At the DFT-PBEsol level, Ga3AlP4 (Amm2) (at 3 GPa) shows an average volume per atom of 19.5 Å³ per atom.
At the MS2 level, monoclinic Sn<sub>4</sub>Ge<sub>3</sub>Si<sub>5</sub> (Cm) shows an average volume per atom of 26.6 Å³ per atom.
According to DFT (LDA), tetragonal TaAs (I4<sub>1</sub>md) has an average volume per atom of 16.7 Å³ per atom.
At the GFN1-xTB (tight binding) level, tetragonal HfSi<sub>4</sub>C<sub>5</sub> (I-4) shows an average volume per atom of 12.1 Å³ per atom.
At the DFT-r2SCAN level, orthorhombic SiO<sub>2</sub> (C222<sub>1</sub>) (-4.5% biaxial strain parallel to (100)) shows an average volume per atom of 13.4 Å³ per atom. Experimentally, unstrained SiO2 (C2221) has a volume of 15.08 Å³/atom (diffraction).
According to DFT-PBEsol, rhombohedral ordered Na<sub>0.6</sub>Li<sub>0.4</sub>F (R-3m) (+3% [0001] uniaxial strain) has an average volume per atom of 10.8 Å³ per atom.
According to DFT-r2SCAN, cubic Nb<sub>3</sub>Sn (Pm-3m) has an average volume per atom of 18.7 Å³ per atom. In the lab, Nb3Sn (Pm-3n) shows a volume of 18.49 Å³/atom (diffraction).
At the DFT-PBE level, orthorhombic Hf<sub>3</sub>Ru<sub>2</sub>N<sub>5</sub> (Immm) shows an average volume per atom of 11.1 Å³ per atom.
At the DFT (LDA) level, Ge5C (P-62m) shows an average volume per atom of 17.7 Å³ per atom.
According to DFT-PBE, orthorhombic MoCoB (Pnma) has an average volume per atom of 10.2 Å³ per atom. In the lab, it shows a volume of 10.39 Å³/atom (diffraction).
According to rigid-ion Morse (force field), tetragonal ordered Ba<sub>0.5</sub>Sr<sub>0.5</sub>TiO<sub>3</sub> (P4/mmm) has an average volume per atom of 12.4 Å³ per atom.
According to DFT-PBEsol, rhombohedral ordered Hg<sub>0.5</sub>Zn<sub>0.5</sub>Te (R3m) (+2.4% biaxial strain parallel to (0001)) has an average volume per atom of 32.1 Å³ per atom.